Simulation summary

We ran r2SCAN on Hf1 Mg1 O4 Rb2 (#13) and found that its calculated band gap is 4.27 eV.
We ran r2SCAN+rVV10 on MgTi2SnO6 (P-3) and found that its calculated band gap is 1.91 eV.
When Ga(OH)F2 (P1) is calculated with r2SCAN+rVV10, the calculated band gap is 4.81 eV.
When cubic K2SiH6 (Fm-3m) (start: HSE06) is calculated with GW (G0W0@HSE06), the calculated band gap is 5.05 eV.
We ran r2SCAN on K1 Na1 O6 V2 (#15) and found that its calculated band gap is 3.64 eV.
When Bi1 Pb1 Te4 (#164) is calculated with HSE06, the calculated band gap is 0.77 eV.
We ran HSE06 on P4 Ru1 Si4 (#1) and found that its calculated band gap is 2.23 eV. In experiments on P4 Ru1 Si4 (P1), the band gap is 1.9 eV (powder, diffuse reflectance).
We ran DD-r2SCANH with spin-orbit coupling on Cs1 Pa2 Rb1 Se6 (#225) and found that its calculated band gap is 1.28 eV.
We ran HSE06 on Ag1 Rb1 Se1 (#194) and found that its calculated band gap is 1.13 eV.
We ran r2SCAN+rVV10 on Br2 Co1 Mn2 S2 (#115) and found that its calculated band gap is 1.27 eV.
We ran HSE06 on Fr1 Po6 Sn2 Tl1 (#1) and found that its calculated band gap is 0.80 eV.
We ran r2SCAN on Pb2O3 (R-3) and found that its calculated band gap is 2.04 eV.
When In3 S4 Ta1 (#217) is calculated with HSE06, the calculated band gap is 2.56 eV.
When sodium yttrium carbonate (#167) is calculated with HSE06, the calculated band gap is 6.52 eV.
We ran HSEsol on Ba1 Cu1 Te3 Y1 (#63) and found that its calculated band gap is 1.06 eV.
When CsGa19Ge17Te18 (R3m) is calculated with r2SCAN+rVV10, the calculated band gap is 1.12 eV.
When chalcopyrite AgFeSe2 is calculated with HSE06, the calculated band gap is 1.69 eV. Experimentally, it has a band gap of 0.23 eV (chalcopyrite).
When Al1 Na1 S2 (#122) is calculated with r2SCANh, the calculated band gap is 4.97 eV.
We ran HSE06 on ScCrN2 (C2/m) and found that its calculated band gap is 2.22 eV.
We ran HSE06 on GaAlTe3 (Pcca) and found that its calculated band gap is 1.90 eV.
We ran PBE+U on Li1 Mn1 Ni2 O4 (#1) and found that its calculated band gap is 1.44 eV.
We ran HSE06 on Cu2GeTe3 (Cc) and found that its calculated band gap is 0.39 eV.
We ran r2SCAN on Bi1 Hf2 Ir2 Pb1 (#115) and found that its calculated band gap is 0.00 eV.
We ran DD-RSH-CAM with spin-orbit coupling on barium fluorosilicate (#166) and found that its calculated band gap is 14.55 eV.